First-principles data

We ran HSE06 on MoZn2Ga [P4/mmm] and found that its minimum optical phonon frequency ω_min at the Γ point (imaginary modes negative) is 153.6 cm⁻¹.
We ran HSE06+D3(BJ) on As2Se3 [No. 12] (+1.5% uniaxial strain along [100]) and found that its cell volume per atom is 22.5 Å^3/atom. In experiments on unstrained As2Se3 (C2/m), the volume is 23.13 Å³/atom (diffraction).
We ran HSE06 on ordered Cd0.25Zn0.75O [No. 115] (+1% uniaxial strain along [001]) and found that its average transverse strain is -0.433 %.
When CrB-type ZrSi is calculated with GGA-PBEsol (remark: without LO-TO splitting), the maximum zone-center phonon frequency (no LO-TO splitting) is 406 cm⁻¹.
When LiAuSrSi2 [No. 119] is calculated with r2SCAN+SOC, the E_form is -0.54 eV/atom.
When HfSnSi2O8 [No. 10] is calculated with PBE0, the calculated minimum direct band gap is 4.518 eV.
When HfZr2Ta3Mn6 [Cmmm] is calculated with optB86b-vdW, the calculated band gap is 0.00 eV.
When BaGeSi [No. 187] is calculated with AM05, the E_form is -0.42 eV/atom.
We ran HSE06 on Bi2Hf [No. 129] and found that its minimum optical phonon frequency ω_min at the Γ point (imaginary modes negative) is 47.91 cm⁻¹.
When MgYScNi2 [I-4m2] (on the lattice of MgYScPt2) is calculated with HSE06, the calculated band gap is 0.00 eV.
We ran HSE06 on Al4NiGe [No. 123] (remark: without LO-TO splitting) and found that its maximum zone-center phonon frequency (no LO-TO splitting) is 366 cm⁻¹.
We ran GGA-PBEsol on ordered MgNi2As0.5P1.5 [No. 38] and found that its compression modulus is 135 GPa.